Computed values

Calculations on V$_{4}$InAlC$_{2}$ (P-6m2) with MACE-MPA-0 (machine-learned potential) yield a V/N of 12.7 Å^3/atom.

Calculations on CGe$_{2}$Si$_{5}$ (Pmm2) with HSE06 (remark: without LO-TO splitting) yield a maximum zone-center phonon frequency (no LO-TO splitting) of 599 1/cm.

Calculations on Ca$_{2}$PbSnO$_{6}$ (P2$_{1}$/c) with HSE06 yield an enthalpy of formation of -2.01 eV atom⁻¹.

With SG4, we obtain for Mo$_{3}$In (Pm-3n) a V/N of 16.2 Å^3/atom.

With PBEsol, we obtain for SrRhZn (P-6m2) an elastic-constant Debye temperature T$_{D}$ of 236.6 K.

Calculations on Zr$_{2}$TaN$_{3}$ (Immm) (same cell size and shape as Zr$_{2}$VN$_{3}$) with HSE06 yield an electronic density of states near the Fermi level (within about 0.2 eV) of 0.292 states/eV per atom.

With PET-OMAD-S (machine-learned potential), we obtain for NaAg$_{3}$ZrSe$_{4}$ (P-43m) a V/N of 26.9 Å^3/atom.

Calculations on Hf2ZrSSe5 (Cm) with MACE-MPA-0+D3(BJ) (machine-learned potential) yield a lowest ω$_{opt}$(Γ) (< 0 if imaginary) of 53.67 1/cm.

Calculations on Cu$_{3}$AlNi$_{2}$ (P3m1) (same cell size and shape as Ru$_{3}$AlNi$_{2}$) with PBEsol yield a lowest ω$_{opt}$(Γ) (< 0 if imaginary) of 66.08 1/cm.

Calculations on monoclinic Mg2Cd4SeSTe4 (No. 5) with rev-vdW-DF2 (remark: doubtful: it includes the strain energy of another functional's geometry) yield an enthalpy of formation of -0.53 eV atom⁻¹.

Calculations on Mg$_{2}$AgAlS$_{4}$ (I-42m) with TPSSh yield a theoretical bandgap energy of 3.27 eV.

Calculations on NbMoAgAl$_{5}$ (Pmm2) with rMS-RPBEl yield an electronic density of states near the Fermi level (within about 0.2 eV) of 0.332 states/eV per atom.

With vdW-DF3-opt1, we obtain for MgHgTe$_{2}$ (P-4m2) a lowest ω$_{opt}$(Γ) (< 0 if imaginary) of 25.97 1/cm.

Calculations on Cs$_{2}$MoF$_{5}$ (P4/mmm) with TPSS (remark: not the ground state) yield a largest local magnetic moment (spin contribution) of 2.566 Bohr magnetons.

With r2SCAN+D3(BJ), we obtain for Ba$_{3}$As$_{2}$Sb (P-62m) a hole eff. mass (directional harmonic avg.) of 0.684 m0.

Calculations on Rb$_{2}$WOCl$_{5}$ (I4mm) with r2SCAN+D3(BJ) yield a V/N of 26.0 Å^3/atom.

Calculations on Sc$_{2}$Pd$_{2}$AgAu (Amm2) with r2SCAN yield a V/N of 17.6 Å^3/atom.

Calculations on hcp aluminum with PBEsol yield a V/N of 16.3 Å^3/atom. Experiment gives Al (Fm-3m) a volume of 16.60 Å³/atom (diffraction).

With LDA, we obtain for Pb$_{2}$Zn$_{3}$STe$_{4}$ (R3m) a V/N of 30.6 Å^3/atom.

Calculations on double perovskite strontium aluminum tantalate (Fm-3m) with OFR2 yield a V/N of 11.8 Å^3/atom.

With PBEsol, we obtain for Ta$_{2}$W$_{4}$Mo (R-3m) (uniaxially strained by +1.6% along [0001]) an electronic density of states near the Fermi level (within about 0.2 eV) of 0.382 states/eV per atom, an E(ε) − E(0) of 3.602 meV/atom and a uniaxial stress σ (positive in tension) of 4.169 GPa.

With PET-MAD-S 1.6 (machine-learned potential), we obtain for KNa2ZnH5 (Immm) (-1% biaxial strain in the (001) plane) a V/N of 12.5 Å^3/atom.

Calculations on Sn$_{6}$Si$_{3}$Ge (R3m) with MACE-MPA-0 (machine-learned potential) (remark: without LO-TO splitting) yield a maximum zone-center phonon frequency (no LO-TO splitting) of 300 1/cm.

With PBEsol+SOC, we obtain for KLi$_{2}$Bi (Pmmn) a V/N of 28.5 Å^3/atom.